First-principles data

ScCoPdAl (F-43m) | SevenNet-l3i5 (machine-learned potential) | shear modulus (Hill average): 24.56 GPa | Young's modulus (Hill average): 69.77 GPa | elastic constant C11: 162.6 GPa | elastic constant C12: 137.3 GPa | elastic constant C44: 38.29 GPa | Poisson's ratio (Hill average): 0.420
Ti$_7$Co$_6$ intermetallic (R$\bar{3}$m) | MEAM (force field) | shear modulus (Hill average): 82.30 GPa | Young's modulus (Hill average): 211.3 GPa | elastic constant C11: 315.7 GPa | elastic constant C12: 123.1 GPa | elastic constant C13: 81.70 GPa | elastic constant C33: 270.1 GPa
BaMgPdAl intermetallic (R3m) | MACE-MPA-0 (machine-learned potential) | shear modulus (Hill average): 16.33 GPa | Young's modulus (Hill average): 41.65 GPa | elastic constant C11: 73.72 GPa | elastic constant C12: 26.60 GPa | elastic constant C13: 18.57 GPa | elastic constant C33: 31.53 GPa
Au$_8$In intermetallic (I4/mmm) | PET-MAD-S 1.6 (machine-learned potential) | shear modulus (Hill average): 17.58 GPa | Young's modulus (Hill average): 50.09 GPa | elastic constant C11: 137.0 GPa | elastic constant C12: 94.40 GPa | elastic constant C13: 100.5 GPa | elastic constant C33: 130.3 GPa
Cs$_2$SnZn$_2$Te$_4$ (cesium tin zinc telluride) (C2/m) | PET-MAD-S 1.6 (machine-learned potential) | shear modulus (Hill average): 13.09 GPa | Young's modulus (Hill average): 32.43 GPa | Poisson's ratio (Hill average): 0.239 | longitudinal speed of sound in a polycrystal: 2.701 km/s | transverse speed of sound in a polycrystal: 1.583 km/s | elastic Debye temperature: 157.9 K
Ga$_7$AlP$_2$Sb$_6$ (R3m) | PET-MAD-S 1.6 (machine-learned potential) | shear modulus (Hill average): 33.06 GPa | Young's modulus (Hill average): 82.53 GPa | elastic constant C11: 101.3 GPa | elastic constant C12: 33.43 GPa | elastic constant C13: 26.26 GPa | elastic constant C33: 117.8 GPa
BaCa$_2$Br$_6$ (barium calcium bromide) (P$\bar{3}$1m) | PET-OMat-S (machine-learned potential) | shear modulus (Hill average): 7.08 GPa | Young's modulus (Hill average): 18.93 GPa | elastic constant C11: 31.01 GPa | elastic constant C12: 17.09 GPa | elastic constant C13: 15.06 GPa | elastic constant C33: 21.35 GPa
Fe$_6$AlIn$_3$Si$_6$ (iron aluminum indium silicide) (P1) | SevenNet-0 (machine-learned potential) | shear modulus (Hill average): 37.60 GPa | Young's modulus (Hill average): 104.2 GPa | highest zone-centre vibration of the computed cell: 442.4 cm⁻¹ | energy of mixing from Fe3Al2Si3 and Fe3In2Si3 in the P-1 structure: 2.638 meV/atom | Poisson's ratio (Hill average): 0.385 | longitudinal speed of sound in a polycrystal: 5.483 km/s
Fr2KI3 (P-3m1) | r2SCAN | shear modulus (Hill average): 4.59 GPa | Young's modulus (Hill average): 11.96 GPa | elastic constant C11: 15.27 GPa | elastic constant C12: 5.65 GPa | elastic constant C13: 8.84 GPa | elastic constant C33: 14.50 GPa
Ti$_3$Cr$_2$N$_5$ (titanium chromium nitride) (Immm) | PET-OMat-S (machine-learned potential) | shear modulus (Hill average): 136.7 GPa | Young's modulus (Hill average): 343.7 GPa | Poisson's ratio (Hill average): 0.257 | longitudinal speed of sound in a polycrystal: 8.580 km/s | transverse speed of sound in a polycrystal: 4.905 km/s | elastic Debye temperature: 772.1 K
Al$_5$GaSi$_6$P$_6$ (Cm) | PET-OMat-S (machine-learned potential) | shear modulus (Hill average): 50.88 GPa | Young's modulus (Hill average): 126.6 GPa | highest zone-centre vibration of the computed cell: 485.2 cm⁻¹ | energy of mixing from AlSiP and GaSiP in the R3m structure: -3.161 meV/atom | Poisson's ratio (Hill average): 0.244 | Vickers hardness (empirical estimate): 7.683 GPa
Hg5SeTe4 (I-4) | PET-OMat-S+D3(BJ) (machine-learned potential) | shear modulus (Hill average): 13.33 GPa | Young's modulus (Hill average): 35.95 GPa | elastic constant C11: 53.53 GPa | elastic constant C12: 29.98 GPa | elastic constant C13: 34.88 GPa | elastic constant C33: 49.90 GPa
CaLa$_2$Ag$_3$Au$_3$ intermetallic (P$\bar{6}$2m) | PET-OMat-S (machine-learned potential) | shear modulus (Hill average): 11.66 GPa | Young's modulus (Hill average): 32.73 GPa | highest zone-centre vibration of the computed cell: 155.3 cm⁻¹ | energy of mixing from CaLa2Ag6 and CaLa2Au6 in the P6/mmm structure: -22.08 meV/atom | Poisson's ratio (Hill average): 0.403 | longitudinal speed of sound in a polycrystal: 2.787 km/s
Sc$_4$SbS$_4$ (C2/m) | PET-OMat-S (machine-learned potential) | shear modulus (Hill average): 40.03 GPa | Young's modulus (Hill average): 99.59 GPa | highest zone-centre vibration of the computed cell: 315.8 cm⁻¹ | Poisson's ratio (Hill average): 0.244 | longitudinal speed of sound in a polycrystal: 5.709 km/s | transverse speed of sound in a polycrystal: 3.322 km/s
Ga8Al3 (C2/m) | PET-OMAD-S (machine-learned potential) (remark: doubtful: it relaxed to a cell whose proportions differ from the given one's by over 8%) | shear modulus (Hill average): 6.67 GPa | Young's modulus (Hill average): 19.31 GPa | Poisson's ratio (Hill average): 0.447 | longitudinal speed of sound in a polycrystal: 3.517 km/s | transverse speed of sound in a polycrystal: 1.089 km/s | elastic Debye temperature: 143.2 K
SrRuOsO$_6$ (strontium ruthenium osmium oxide) (P312) | PBEsol (remark: doubtful) | shear modulus (Hill average): 38.66 GPa | Young's modulus (Hill average): 102.8 GPa | elastic constant C11: 214.7 GPa | elastic constant C12: 130.8 GPa | elastic constant C13: 63.44 GPa | elastic constant C33: 90.59 GPa
BaSr$_3$Cu$_2$Si$_4$O$_{14}$ (Cm) | r2SCAN | shear modulus (Hill average): 44.48 GPa | Young's modulus (Hill average): 115.5 GPa | largest spin moment on one atom: 0.704 μB | energy of mixing from Ba2CuSi2O7 and Sr2CuSi2O7 in the P-421m structure: -0.434 meV/atom | Poisson's ratio (Hill average): 0.298 | longitudinal speed of sound in a polycrystal: 6.066 km/s
gallium monoxide (Immm) | MACE-MPA-0 (machine-learned potential) | shear modulus (Hill average): 44.02 GPa | Young's modulus (Hill average): 113.5 GPa | Poisson's ratio (Hill average): 0.289 | longitudinal speed of sound in a polycrystal: 5.306 km/s | transverse speed of sound in a polycrystal: 2.890 km/s | elastic Debye temperature: 403.1 K
cubic strontium nickel molybdate | PBEsol | shear modulus (Hill average): 77.35 GPa | Young's modulus (Hill average): 199.7 GPa | elastic constant C11: 261.2 GPa | elastic constant C12: 107.8 GPa | elastic constant C44: 77.80 GPa | largest spin moment on one atom: 1.554 μB [experiment: Sr2NiMoO6 (I4/m): ordered moment 1.88 μB (for Ni, 20 K, neutron powder diffraction)]
Y2AlGaO6 (P21/c) | MACE-MPA-0+D3(BJ) (machine-learned potential) | shear modulus (Hill average): 100.1 GPa | Young's modulus (Hill average): 256.0 GPa | highest zone-centre vibration of the computed cell: 691.5 cm⁻¹ | energy of mixing from YGaO3 and YAlO3 in the Pnma structure: 3.712 meV/atom | Poisson's ratio (Hill average): 0.278 | longitudinal speed of sound in a polycrystal: 7.540 km/s
ordered Hg$_{0.5}$Zn$_{0.5}$S (Pna2$_1$) | PET-OMAD-S (machine-learned potential) | shear modulus (Hill average): 23.07 GPa | Young's modulus (Hill average): 62.09 GPa | Poisson's ratio (Hill average): 0.346 | longitudinal speed of sound in a polycrystal: 3.963 km/s | transverse speed of sound in a polycrystal: 1.923 km/s | elastic Debye temperature: 229.7 K
TiAlV2C4 (C2/m) | MACE-MPA-0 (machine-learned potential) | shear modulus (Hill average): 122.3 GPa | Young's modulus (Hill average): 317.9 GPa | Poisson's ratio (Hill average): 0.299 | longitudinal speed of sound in a polycrystal: 9.276 km/s | transverse speed of sound in a polycrystal: 4.965 km/s | elastic Debye temperature: 782.2 K
La$_2$Ir$_2$Al$_2$Ga intermetallic (C2/m) | PET-OMAD-S (machine-learned potential) | shear modulus (Hill average): 32.38 GPa | Young's modulus (Hill average): 87.70 GPa | highest zone-centre vibration of the computed cell: 313.4 cm⁻¹ | energy of mixing from La2Ir2Al3 and La2Ir2Ga3 in the C2/m structure: -0.746 meV/atom | Poisson's ratio (Hill average): 0.354 | longitudinal speed of sound in a polycrystal: 3.957 km/s
Ni$_3$CuAl$_2$ intermetallic (Cmmm) | EAM (force field) (remark: doubtful: it relaxed to a cell whose proportions differ from the given one's by over 8%) | shear modulus (Hill average): 23.86 GPa | Young's modulus (Hill average): 63.09 GPa | Poisson's ratio (Hill average): 0.322 | longitudinal speed of sound in a polycrystal: 3.816 km/s | transverse speed of sound in a polycrystal: 1.956 km/s | elastic Debye temperature: 277.2 K
SrTl$_2$O$_2$ (strontium thallium oxide) (R$\bar{3}$m) | SevenNet-0+D3(BJ) (machine-learned potential) | shear modulus (Hill average): 11.94 GPa | Young's modulus (Hill average): 32.32 GPa | Poisson's ratio (Hill average): 0.353
MnBe$_3$Se$_4$ (manganese beryllium selenide) (P$\bar{4}$3m) | PBEsol (remark: not the ground state) | shear modulus (Hill average): 33.05 GPa | Young's modulus (Hill average): 85.99 GPa | highest zone-centre vibration of the computed cell: 528.8 cm⁻¹ | largest spin moment on one atom: 4.135 μB | energy of mixing from BeSe and MnSe in the F-43m structure: 33.15 meV/atom | Poisson's ratio (Hill average): 0.301
InAlPSb (P3m1) | PET-OMat-S (machine-learned potential) | shear modulus (Hill average): 21.25 GPa | Young's modulus (Hill average): 55.63 GPa | elastic constant C11: 71.74 GPa | elastic constant C12: 32.16 GPa | elastic constant C13: 32.85 GPa | elastic constant C33: 102.7 GPa
Al5Ga3P4As4 (Cm) | PET-OMAD-S (machine-learned potential) | shear modulus (Hill average): 33.80 GPa | Young's modulus (Hill average): 86.68 GPa | highest zone-centre vibration of the computed cell: 414.3 cm⁻¹ | energy of mixing from Ga2PAs and Al2PAs in the P21/m structure: -8.289 meV/atom | Poisson's ratio (Hill average): 0.282 | Vickers hardness (empirical estimate): 5.103 GPa
CdHg$_3$Zn$_2$S$_6$ (cadmium mercury zinc sulfide) (P3m1) | SevenNet-l3i5 (machine-learned potential) | shear modulus (Hill average): 16.53 GPa | Young's modulus (Hill average): 45.08 GPa | elastic constant C11: 74.51 GPa | elastic constant C12: 45.12 GPa | elastic constant C13: 40.14 GPa | elastic constant C33: 98.39 GPa
TaTi$_2$Fe intermetallic (Ama2) | MACE-MPA-0 (machine-learned potential) (remark: doubtful: it relaxed to a cell whose proportions differ from the given one's by over 8%) | shear modulus (Hill average): 34.05 GPa | Young's modulus (Hill average): 93.93 GPa | highest zone-centre vibration of the computed cell: 232.1 cm⁻¹ | energy of mixing from Ta3Fe and Ti3Fe in the Pm-3n structure: -1.972 meV/atom | Poisson's ratio (Hill average): 0.380 | longitudinal speed of sound in a polycrystal: 4.410 km/s
BaSrTiSnO6 (F-43m) | PBEsol | shear modulus (Hill average): 101.3 GPa | Young's modulus (Hill average): 252.9 GPa | highest zone-centre vibration of the computed cell: 784.9 cm⁻¹ | Poisson's ratio (Hill average): 0.249 | longitudinal speed of sound in a polycrystal: 6.957 km/s | transverse speed of sound in a polycrystal: 4.024 km/s
CdZn$_5$Te$_6$ (cadmium zinc telluride) (Cm) | PET-MAD-S 1.6 (machine-learned potential) | shear modulus (Hill average): 21.00 GPa | Young's modulus (Hill average): 54.52 GPa | Poisson's ratio (Hill average): 0.298